Simulation summary

AsNbO10Ta2 (space group Pm, #6), pressure: 15 GPa; MACE-MPA-0 (machine-learned potential); volume: 12.8 Å³ per atom
bcc Nb; CHGNet 0.3.0 (machine-learned potential); volume: 18.5 Å³ per atom [observed: volume 18.56 Å³/atom (diffraction)]
O7Sc2Ti2 (space group C2/m, #12), -0.75% strain applied along the [100] axis; DFT-r2SCAN (remark: doubtful); mean electron mass: 3.23 electron masses
GeSc2Se2Te2 (space group I-4m2, #119), (001) plane strained biaxially by -3.6%, remaining dimensions unchanged; WC; energy relative to the unstrained cell: 39.02 meV/atom; mean in-plane stress, positive in tension: -7.412 GPa
ordered Ga0.5Al0.5As (space group P3m1, #156); RPBE; volume: 24.4 Å³ per atom
SrRuO3 (space group Imma); DFT-PBE; volume: 12.5 Å³ per atom [observed: SrRuO3 (Pnma): volume 12.08 Å³/atom (diffraction)]
La4Ni3O10 (space group I4/mmm); DFT-PBEsol; lattice constant a: 3.794 Å; lattice constant c: 27.51 Å; density: 7.477 g/cm³; mean distance to the nearest neighbour: 2.065 Å; shortest distance from La to its first shell of neighbours: 2.378 Å; longest distance from La to its first shell of neighbours: 2.745 Å [observed: a = 3.843, c = 27.942 Å (single crystal, 301.15 K, single-crystal X-ray diffraction); La4Ni3O10 (Fmmm): density 7.16 g/cm³ (powder, 298 K, from literature cell parameters, X-ray density)]
Al2NP (space group P-6m2, #187); r2SCAN+rVV10; hole mass (harmonic mean over directions): 1.310 m_e
pyrite-type IrO2; MACE-MPA-0 (machine-learned potential); longitudinal speed of sound in a polycrystal: 5.885 km/s; transverse speed of sound in a polycrystal: 3.139 km/s; elastic Debye temperature: 481.7 K
Sr2TiSnO6 (space group Pmm2); MACE-MPA-0 (machine-learned potential); volume: 13.1 Å³ per atom
HfNb2Si4Ti (space group Pm, #6), under biaxial strain of -1.5% in the (100) plane; PET-OMAD-S (machine-learned potential); energy relative to the unstrained cell: 7.063 meV/atom; mean in-plane stress, positive in tension: -5.064 GPa
ZnGaAlO4 (space group Imma), +1% biaxial strain in the (001) plane, other dimensions held; DFT-PBEsol (remark: doubtful); hole mass (harmonic mean over directions): 1.545 m_e
SnPb4Ge5 (space group I-4m2); DFT-PBEsol; energy of formation: 0.23 eV per atom
zinc-blende BN, under biaxial strain of +3% in the (111) plane; DFT-PBEsol; energy relative to the unstrained cell: 32.16 meV/atom; mean in-plane stress, positive in tension: 27.69 GPa
Fe3Y (space group R-3m, #166); vdW-DF-cx; density of states within about 0.4 eV of the Fermi level: 1.071 states/eV per atom; spin polarisation near the Fermi level: -12.61 %; largest spin moment on one atom: 1.912 μB [observed: ordered moment 1.77 μB (polycrystal, for Fe, 2 K, mean over Fe sites)]
ordered Sn0.5Si0.5O2 (space group P2_1, #4); DFT-PBEsol (remark: doubtful); hole mass (harmonic mean over directions): 5.157 m_e